Experimentally, unstrained CrSiTe3 (layered rhombohedral, R-3) has an ordered moment of 2.86 μB (single crystal, for Cr, 2 K, dc magnetization). DFT-LDA predicts that CrSiTe3 (R-3) (+0.8% uniaxial strain along [1-100]) has a maximum local spin moment of 3.520 μB.

Measurements on SiC (P63mc) find a volume of 10.34 Å³/atom (diffraction). SevenNet-l3i5 (machine-learned potential) predicts that 2H-carborundum has a mean atomic volume of 10.5 Å³/atom.